We ran r2SCAN on Zr3C2Te in P-3m1, trigonal and found that its energy of formation is -1.0 eV per atom.
When Al23O7 in C2/m is calculated with r²SCAN+rVV10, the energy of formation is -1.2 eV per atom.
We ran r2SCAN on In3Zr9N10 in P-3m1, trigonal and found that its energy of formation is -1.6 eV per atom.
We ran r²SCAN+rVV10 on Li2W5S12 in P2, monoclinic and found that its energy of formation is -0.9 eV per atom.
When BeGeSi29N40 in P1, triclinic is calculated with r2SCAN, the energy of formation is -1.2 eV per atom.
When ErAgSn in P63mc, hexagonal is calculated with r2SCAN, the energy of formation is -0.6 eV per atom.
We ran r2SCAN on GeSi2N4 in Pm, monoclinic and found that its energy of formation is -0.9 eV per atom.
We ran r²SCAN+rVV10 on LiLa3N in Pm-3m and found that its energy of formation is -0.6 eV per atom.
We ran r2SCAN on Li3VO4 in Pmn21 and found that its energy of formation is -2.6 eV per atom.
When Ag3In4O8 in P2/m, monoclinic is calculated with r2SCAN, the energy of formation is -1.2 eV per atom.
When tetragonal DyOCl is calculated with r²SCAN+rVV10, the energy of formation is -3.6 eV per atom. When it is measured, the formation enthalpy is -986.2 kJ/mol (powder, average of published experimental values).
When SrBeF4 in P21/c, monoclinic is calculated with r2SCAN, the energy of formation is -3.9 eV per atom.
When BaAs2 in P21/c, monoclinic is calculated with r²SCAN+rVV10, the energy of formation is -1.0 eV per atom.
When AgRh2Te4 in C2/m, monoclinic is calculated with r²SCAN+rVV10, the energy of formation is -0.3 eV per atom.
When SrAs2O6 in P-31m, trigonal is calculated with HSE06, the energy of formation is -1.8 eV per atom.
We ran r2SCAN on NbCoSi in F-43m, cubic and found that its energy of formation is -0.6 eV per atom.
When CdMn3Si2O8 in Pmn21, orthorhombic is calculated with r²SCAN+U, the energy of formation is -2.4 eV per atom.
We ran r²SCANh on PdIn14Ge6S28 in P-1, triclinic and found that its energy of formation is -0.6 eV per atom.
We ran r2SCAN on InZr4N4 in I4/mmm, tetragonal and found that its energy of formation is -1.6 eV per atom.
When CaMgMo2O8 in C2/m is calculated with HSE06, the energy of formation is -2.4 eV per atom.
When ScRhZrRuTe2 in R3m, rhombohedral is calculated with r2SCAN, the energy of formation is -1.0 eV per atom.
We ran r²SCAN+rVV10 on RbGa2AlF8 in Cmme, orthorhombic and found that its energy of formation is -3.1 eV per atom.
When Mn11RhSe12 in C2/m is calculated with r2SCAN, the energy of formation is -0.9 eV per atom.
We ran r2SCAN on Ba3MnTa2O9 in P-3m1, trigonal and found that its energy of formation is -3.2 eV per atom.
We ran HSE06 on KCuMgSnS4 in P31, trigonal and found that its energy of formation is -0.9 eV per atom.
We ran r²SCAN+rVV10 on Mg2TlSn2As5 in P-4, tetragonal and found that its energy of formation is -0.3 eV per atom.
We ran r2SCAN on Hf2GeB2 in P63/mmc and found that its energy of formation is -0.9 eV per atom.
When CuBe3 in P63/mmc, hexagonal is calculated with r2SCAN, the energy of formation is -0.1 eV per atom.
When RbK2TmV2O8 in P-3m1, trigonal is calculated with HSEsol, the energy of formation is -2.7 eV per atom.
We ran r2SCAN on NaHf2RuBi2 in P4/mmm and found that its energy of formation is -0.4 eV per atom.
When Sb8Te3 in R-3m, rhombohedral is calculated with r²SCAN+D4, the energy of formation is -0.1 eV per atom.
When Cu3OCl in P213, cubic is calculated with r²SCAN+rVV10, the energy of formation is -0.3 eV per atom.